r2SCAN meta-GGA predicts that monoclinic Fe3NiP4O16 in No. 6 has a magnetic moment of 0.17 Bohr magnetons per atom.
DFT (PBE) predicts that a 2D sheet of MnGaAlS4 (+4.5% in-plane uniaxial strain perpendicular to the shortest lattice vector, other dimensions fixed) has a magnetic moment of 0.65 Bohr magnetons per atom.
DFT (PBEsol) predicts that tetragonal TiYAl2O6 in No. 121 has a magnetic moment of 0.10 Bohr magnetons per atom.
r2SCAN meta-GGA predicts that HgCo3Mn4O12 in Im-3 has a magnetic moment of 1.05 Bohr magnetons per atom.
DFT (PBEsol) predicts that orthorhombic FeNiB2 in No. 38 (under biaxial strain of -1.5% in the (001) plane) has a magnetic moment of 0.23 Bohr magnetons per atom.
LDA+U gives tetragonal VTeF2 in No. 123 (remark: not the ground state) a magnetic moment of 0.45 Bohr magnetons per atom.
DFT (PBEsol) gives CsCl-type PdMn (remark: not the ground state) a magnetic moment of 2.23 Bohr magnetons per atom.
DFT (PBEsol) predicts that monoclinic PtPdFe2 in No. 12 has a magnetic moment of 1.58 Bohr magnetons per atom.
DFT (PBE) gives hexagonal YCo4Ni in No. 187 a magnetic moment of 0.98 Bohr magnetons per atom.
r2SCAN meta-GGA gives tetragonal CsNa2NiF5 in No. 127 a magnetic moment of 0.22 Bohr magnetons per atom.
PBE+U predicts that Ba3Mn10O17 in R-3m has a magnetic moment of 1.40 Bohr magnetons per atom.
DFT (PBEsol) predicts that CaLa2FeO6 in R-3 (+1% uniaxial strain along [0001], other dimensions held) has a magnetic moment of 0.20 Bohr magnetons per atom.
revPBE gives trigonal RuRhCo2 in No. 156 a magnetic moment of 0.76 Bohr magnetons per atom.
DFT-LDA predicts that B2 MnHg (under biaxial strain of +3% in the (111) plane) has a magnetic moment of 0.00 Bohr magnetons per atom.
DFT-LDA gives cubic ThFe2 in No. 227 (at the lattice parameters of ThOs2) a magnetic moment of 1.08 Bohr magnetons per atom.
r2SCAN meta-GGA predicts that monoclinic CaLaCr2O6 in No. 7 has a magnetic moment of 0.08 Bohr magnetons per atom.
r2SCAN+rVV10 predicts that tetragonal Sr2RuSnO6 in No. 123 has a magnetic moment of 0.20 Bohr magnetons per atom.
PBE+U predicts that rhombohedral AgCrSe2 in No. 160 (under biaxial strain of -0.5% in the (0001) plane) has a magnetic moment of 0.75 Bohr magnetons per atom. When unstrained AgCrSe2 (hexagonal delafossite-type, polar R3m) is measured, the saturation moment per atom is 0.7 μB (single crystal, in a saturating field, pulsed-field magnetization).
PBE+U predicts that orthorhombic BaCaMnF6 in No. 41 has a magnetic moment of 0.00 Bohr magnetons per atom.
DFT (PBEsol) gives CsFeS2 in Immm a magnetic moment of 0.00 Bohr magnetons per atom.
r2SCAN meta-GGA predicts that monoclinic TiV3O8 in No. 8 (under biaxial strain of -1.2% in the (001) plane) has a magnetic moment of 0.25 Bohr magnetons per atom.
r2SCAN meta-GGA gives monoclinic Sb2Ni4O9 in No. 4 a magnetic moment of 0.04 Bohr magnetons per atom.
PBE+U gives monoclinic Sr3Ni10O17 in No. 12 a magnetic moment of 0.12 Bohr magnetons per atom.
DFT (PBEsol) gives tetragonal MgCr2O4 in No. 141 a magnetic moment of 0.00 Bohr magnetons per atom.
r2SCAN meta-GGA predicts that Fe4N in P-43m has a magnetic moment of 1.89 Bohr magnetons per atom. Measurements on Fe4N (γ', Pm-3m) find a saturation moment per atom of 1.8 μB (0 K).
r2SCAN meta-GGA predicts that rhombohedral Li3Fe3MnO8 in No. 166 has a magnetic moment of 0.80 Bohr magnetons per atom.
DFT (PBEsol) gives CsCl-type CoFe a magnetic moment of 2.26 Bohr magnetons per atom. Experiment gives it a saturation moment per atom of 2.5 μB (ordered CsCl type, 298 K, atomically ordered, approximate value).
HSE06 hybrid DFT gives TiPtSe2Te2 in P-3m1 (at 2 GPa) a magnetic moment of 0.04 Bohr magnetons per atom.
r2SCAN meta-GGA predicts that Mn4FeVO8 in C2/m has a magnetic moment of 0.30 Bohr magnetons per atom.
DFT (PBEsol) gives Fe3CoNi2 in P4/mmm (+1% biaxial strain in the (001) plane) a magnetic moment of 1.80 Bohr magnetons per atom.
DFT (PBEsol) predicts that monoclinic Co5Ni in No. 10 (biaxially strained by +1.5% in the (001) plane, cell otherwise fixed) has a magnetic moment of 1.47 Bohr magnetons per atom.
DFT (PBEsol) predicts that monoclinic MnNbSi2 in No. 4 (uniaxially strained by +1.6% along [010]) has a magnetic moment of 0.26 Bohr magnetons per atom.